DFT results

AlGaPSb(11-20) surface (P3m1, no. 156), 6.1 Å thick film by HSE06+D3(BJ) → ionization potential 5.45 eV
low quartz (silicon dioxide) by PBEsol (remark: doubtful: it includes the strain energy of another functional's geometry) → formation energy -2.76 eV atom⁻¹ [experiment: formation enthalpy = -910.9 kJ/mol, or -3.147 eV/atom (298 K, Kubaschewski thermochemical tables)]
PbMg5Te2Se4 (Cm) by r2SCAN → m_e* 0.52 m_0
MoTaS3Se (P3m1, no. 156), neutral vacancy on the Mo sublattice (V_Mo), relative to the pure elements, supercell of 24 atoms by PBEsol (remark: doubtful: it includes the strain energy of another functional's geometry) → defect formation enthalpy ΔH_f 5.63 eV